DFT results

MACE-MPA-0 (machine-learned potential) run on trigonal ordered ZnS0.5Se0.5 (space group No. 156) finished: V/N = 22.0 Å³ per atom
optB88-vdW run on Ba2ZrSnO6 (space group Fm-3m) (remark: doubtful) finished: V/N = 14.8 Å³ per atom
DFT (PBEsol) run on trigonal NiCoAsSb (space group No. 156) finished: V/N = 15.1 Å³ per atom
PET-OMat-S (machine-learned potential) run on TiZrO4 (space group P4/nbm) finished: V/N = 10.8 Å³ per atom
CHGNet 0.3.0 (machine-learned potential) run on C40 CrSi2 (space group P6222) finished: V/N = 11.9 Å³ per atom; vs experiment: volume = 12.02 Å³/atom (diffraction)
SevenNet-l3i5+D3(BJ) (machine-learned potential) run on orthorhombic YF3 (space group No. 62) (remark: doubtful: it relaxed to a cell whose proportions differ from the given one's by over 8%) finished: V/N = 12.3 Å³ per atom; vs experiment: volume = 11.95 Å³/atom (diffraction)
DFT (PBE) run on hexagonal-diamond Ge (space group P63/mmc) finished: V/N = 24.1 Å³ per atom; vs experiment: Ge (Fd-3m): volume = 22.63 Å³/atom (298 K, diffraction)
DFT-LDA run on SnCuO2 (space group P4mm) (remark: doubtful: it relaxed to a cell whose proportions differ from the given one's by over 8%) finished: V/N = 13.6 Å³ per atom
MACE-MPA-0 (machine-learned potential) run on rhombohedral ordered InP0.5Sb0.5 (space group No. 160) finished: V/N = 31.2 Å³ per atom
DFT (PBE) run on orthorhombic Ti2CaO5 (space group No. 59) finished: V/N = 13.3 Å³ per atom
DFT (PBEsol) run on wurtzite AlSb finished: V/N = 29.3 Å³ per atom; vs experiment: AlSb (F-43m): volume = 28.86 Å³/atom (diffraction)
Buckingham (force field) run on orthorhombic TiO2 (space group No. 62) finished: V/N = 17.1 Å³ per atom; vs experiment: TiO2 (P42/mnm): volume = 10.38 Å³/atom (diffraction)
DFT (PBEsol) run on MgBe2P2 (space group P-3m1) finished: V/N = 14.1 Å³ per atom
PET-OMAD-S (machine-learned potential) run on monoclinic BiPb2Hf2Sr2 (space group No. 9) finished: V/N = 29.2 Å³ per atom
DFT (PBEsol) run on Ti2CS (space group P63/mmc) finished: V/N = 12.1 Å³ per atom; vs experiment: volume = 12.49 Å³/atom (diffraction)
DFT (PBEsol) run on cubic Bi3Pt4La4Sb (space group No. 215) finished: V/N = 26.7 Å³ per atom
DFT (PBEsol) run on orthorhombic AlB3Sb2As2 (space group No. 35) finished: V/N = 18.2 Å³ per atom
MACE-MPA-0 (machine-learned potential) run on orthorhombic Ti2N2O (space group No. 36) finished: V/N = 16.9 Å³ per atom
DFT (PBE) run on B20 CoSi finished: V/N = 10.9 Å³ per atom
PET-OMAD-S (machine-learned potential) run on trigonal ordered Cd0.5Hg0.5Te (space group No. 156) finished: V/N = 34.4 Å³ per atom
MACE-MPA-0 (machine-learned potential) run on monoclinic Ga5InN6 (space group No. 8) finished: V/N = 12.3 Å³ per atom
rigid-ion Morse (force field) run on SiGe3O8 (space group Immm) finished: V/N = 9.1 Å³ per atom
PET-OMAD-S+D3(BJ) (machine-learned potential) run on monoclinic SnBaS2 (space group No. 14) finished: V/N = 26.1 Å³ per atom; vs experiment: volume = 28.57 Å³/atom (diffraction)
optB88-vdW run on rhombohedral Zr3CN (space group No. 161) finished: V/N = 15.0 Å³ per atom
DFT (PBEsol) run on ZrTi3Si4 (space group Pmmm) finished: V/N = 15.0 Å³ per atom
PET-OMAD-S (machine-learned potential) run on trigonal Hg3Cd3S3Te2Se (space group No. 157) finished: V/N = 28.6 Å³ per atom
DFT (PBEsol) run on orthorhombic Ti3ZrHfN5 (space group No. 44) finished: V/N = 10.3 Å³ per atom
rigid-ion Morse (force field) run on hexagonal ordered Mg0.5Zn0.5O (space group No. 187) finished: V/N = 11.0 Å³ per atom
r2SCAN meta-GGA run on cubic ordered Al0.25Ga0.75As (space group No. 221) finished: V/N = 18.7 Å³ per atom
PET-OMat-S (machine-learned potential) run on rhombohedral Si7C (space group No. 146) finished: V/N = 15.9 Å³ per atom
DFT-LDA run on monoclinic AlGaO3 (space group No. 12) finished: V/N = 9.6 Å³ per atom
DFT (PBEsol) run on orthorhombic NiCoGeSi (space group No. 26) finished: V/N = 12.3 Å³ per atom